Within SevenNet-0+D3(BJ) (machine-learned potential), orthorhombic lithium gallium aluminum oxide Li2GaAlO4 (space group C2221) (+1% biaxial strain in the (001) plane) is found to have an E_strain of 0.861 meV atom⁻¹ and a mean in-plane stress σ_∥ (positive = tensile) of 1.278 GPa.
orthorhombic VSbO5 (space group Amm2) (+4.5% shear strain between [001] and [010]) was studied in LDA, where its d_max from Sb to its first coordination shell equals 2.044 Å.
orthorhombic K5AuO2I2 (space group Pbam) was studied in WC, where its theoretical E_g (direct) equals 2.092 eV.
Experiment gives Al (Fm-3m) a C44 of 28 GPa (fcc), a Poisson's ratio of 0.34 (bulk), a longitudinal speed of sound of 6300 m/s (293 K), a transverse speed of sound of 3.04 km/s (polycrystal, 295 K) and a Debye temperature of 398 K (fcc). alpha-Al was studied in GGA-PBE, where its elastic stiffness c44 equals 37.71 GPa, its Poisson's ratio (Voigt–Reuss–Hill average) equals 0.317, its polycrystalline P-wave velocity equals 6.783 km s⁻¹, its S-wave velocity of the polycrystalline material equals 3.513 km s⁻¹ and its Debye temperature from elastic constants equals 459.3 K.
monoclinic SrV2GeO6 (space group Cc) was studied in r²SCAN, where its net magnetization equals 0.40 μB per atom.
tetragonal lead manganese titanium oxide PbMnTi2O6 (space group P4/mmm) was studied in GGA-PBEsol (remark: without LO-TO splitting), where its top zone-centre optical mode equals 812 1/cm.
orthorhombic indium mercury oxide InHgO (space group Pmmm) (at 15 GPa) was studied in GGA-PBE, where its density of states N(E) averaged over approximately E_F ± 0.4 eV equals 0.352 states/eV per atom.
Within MACE-MPA-0 (machine-learned potential), Sr5CaSnGeO2 (space group Amm2) is found to have a formation energy per atom of -1.53 eV atom⁻¹.
Within GGA-PBEsol, trigonal Nb6WC2As5 (space group P3m1) is found to have a formation energy per atom of -0.43 eV atom⁻¹.
orthorhombic cobalt nickel silicide Co3Ni2Si10 (space group Immm) (+1.2% uniaxial strain along [100]) was studied in GGA-PBE, where its d_max from Ni to its first coordination shell equals 2.378 Å and its mean transverse normal strain equals -0.329 %.
Within GFN1-xTB (tight binding), trigonal ordered MoS1.5Se0.5 (space group P3m1) (at 1.5 GPa) (remark: doubtful: it relaxed to a cell whose proportions differ from the given one's by over 8%) is found to have a volume of 17.9 Å³ per atom.
orthorhombic lithium tin oxide Li2Sn2O5 (space group Ccc2) was studied in SevenNet-l3i5 (machine-learned potential) (remark: without LO-TO splitting), where its top zone-centre optical mode equals 802 1/cm.
Within LDA, rhombohedral Hf2Cr3CN4 (space group R-3m) (on the lattice of Hf2Ti3CN4) is found to have a density of states N(E) averaged over approximately E_F ± 0.2 eV of 0.595 states/eV per atom, a spin polarization near the Fermi level of 55.12 % and a maximum site-projected spin moment of 2.639 μB.
monoclinic Sc3CoBC3 (space group Cm) (-0.75% uniaxial strain along [100]) was studied in LDA, where its density of states N(E) averaged over approximately E_F ± 0.2 eV equals 0.484 states/eV per atom, its E_strain equals 0.670 meV atom⁻¹ and its uniaxial stress (+ tensile, − compressive) equals -2.139 GPa.
Within r²SCAN, rhombohedral bismuth indium gallium oxide BiIn2GaO6 (space group R3) (remark: doubtful: it includes the strain energy of another functional's geometry) is found to have a formation energy per atom of -1.65 eV atom⁻¹.
rhombohedral hafnium niobium oxide HfNbO4 (space group R-3m) (-2% biaxial strain in the (0001) plane) was studied in GGA-PBE, where its density of states N(E) averaged over approximately E_F ± 0.2 eV equals 0.828 states/eV per atom.